Measurements on AuI (P42/ncm) find a bulk modulus of 18.1 GPa (295 K, synchrotron powder XRD in a diamond-anvil cell to 3.3 GPa). gold monoiodide (AuI) (Cmcm, orthorhombic) was studied in HSE06+D3(BJ), where its compression modulus equals 17 GPa.
Within rev-vdW-DF2, diphosphorus trisulfide (P2S3) (P21/m, monoclinic) is found to have a mean atomic volume of 20.0 Å³ per atom.
CaCu2Te2 (P-3m1) was studied in DFT (PBEsol), where its mean atomic volume equals 23.0 Å³ per atom.
C4Hf2ScV (P2/m, monoclinic) (-3% isotropic strain within the (010) plane) was studied in SevenNet-0 (machine-learned potential), where its energy relative to the unstrained structure equals 27.95 meV atom⁻¹ and its direction-averaged in-plane stress σip (positive for tension) equals -13.26 GPa.
L21 Co2SnV was studied in DFT (r2SCAN), where its density of electronic states g(E) within roughly 0.2 eV on either side of the Fermi level equals 0.648 states/eV per atom, its mean Fermi velocity ⟨vF⟩ equals 2.006 10⁵ m/s, its spin polarization P close to the Fermi level equals 99.98 %, its maximum spin magnetic moment on a single atom equals 1.191 μ_B, its Hill-averaged Poisson ratio equals 0.344 and its longitudinal acoustic velocity (polycrystalline average) equals 5.585 km/s.
Within r2SCAN+D3(BJ), C5H7N3O3 (P21/c, monoclinic) (P = 6 GPa) (remark: without LO-TO splitting) is found to have a highest phonon wavenumber at q = 0 (without LO–TO splitting) of 3276 cm-1.
F6MoSb (R-3, rhombohedral) was studied in hybrid DFT (HSE06), where its maximum spin magnetic moment on a single atom equals 2.622 μ_B.
Within PBEsol+D3, sodium bismuth disulfide (NaBiS2) (R-3m, rhombohedral) (remark: doubtful: it includes the strain energy of another functional's geometry) is found to have a ΔEf of -0.93 eV/atom.
Within PET-OMAD-S (machine-learned potential), Cu4GeSiTi3 (P-62m, hexagonal) is found to have a mean atomic volume of 13.5 Å³ per atom.
CrN4TiW2 (P3m1, trigonal) was studied in DFT (r2SCAN), where its mean atomic volume equals 9.6 Å³ per atom.
Within rVV10, TaMnPd6 (P4/mmm) is found to have a ΔEf of -0.37 eV/atom.
Within MACE-MPA-0 (machine-learned potential), BaHfO6Sc2 (P4/mmm, tetragonal) is found to have a mean atomic volume of 13.3 Å³ per atom.
Hf5IrGa2 (I4/mmm) was studied in hybrid DFT (HSE06), where its mean atomic volume equals 18.8 Å³ per atom.
BiK2Mg2Sb (Pmma, orthorhombic) was studied in DFT (r2SCAN), where its computed VBM–CBM gap equals 1.40 eV.
tungsten diarsenide (WAs2) (C2/m, monoclinic) (+1.2% isotropic strain within the (100) plane) was studied in DFT (r2SCAN), where its density of electronic states g(E) within roughly 0.2 eV on either side of the Fermi level equals 0.349 states/eV per atom, its energy relative to the unstrained structure equals 4.089 meV atom⁻¹ and its direction-averaged in-plane stress σip (positive for tension) equals 3.348 GPa.
Nb5MoPt4 (P4/mmm) was studied in DFT (PBEsol), where its density of electronic states g(E) within roughly 0.2 eV on either side of the Fermi level equals 1.005 states/eV per atom.
Within PET-OMat-S (machine-learned potential), As2CoZr2 (P63/mmc, hexagonal) is found to have a lowest zone-center optical phonon frequency (negative if imaginary) of -139.4 cm-1.
Within rev-vdW-DF2, tin ditelluride (SnTe2) (P63mc, hexagonal) is found to have a density of electronic states g(E) within roughly 0.2 eV on either side of the Fermi level of 0.571 states/eV per atom.
cubic strontium ferrate(IV) (+2% isotropic strain within the (111) plane) was studied in DFT (r2SCAN), where its mean atomic volume equals 11.6 Å³ per atom.
indium orthotantalate (InTaO4) (P1, triclinic) was studied in DFT (r2SCAN) (remark: doubtful), where its hole conductivity effective mass (directional harmonic mean) equals 6.668 m0.
Co6Ge4Pd (P3m1, trigonal) was studied in vdW-DF2, where its density of electronic states g(E) within roughly 0.4 eV on either side of the Fermi level equals 1.010 states/eV per atom, its spin polarization P close to the Fermi level equals -36.03 % and its maximum spin magnetic moment on a single atom equals 1.326 μ_B.
CsTlAu2I4 (I222) (on the lattice of RbTlAu2I4) was studied in hybrid DFT (HSE06), where its computed smallest direct gap equals 3.918 eV.
AlCl6La (C2, monoclinic) was studied in PET-OMAD-S+D3(BJ) (machine-learned potential), where its ΔEf equals -1.85 eV/atom.
HgInLaTe3 (Cmcm, orthorhombic) was studied in DFT (PBEsol), where its lattice parameter a equals 4.475 angstrom, its b equals 14.85 angstrom, its c-axis lattice parameter equals 11.61 angstrom, its density ρ equals 7.205 g/cc and its nearest-neighbor distance averaged over all atoms equals 2.985 angstrom.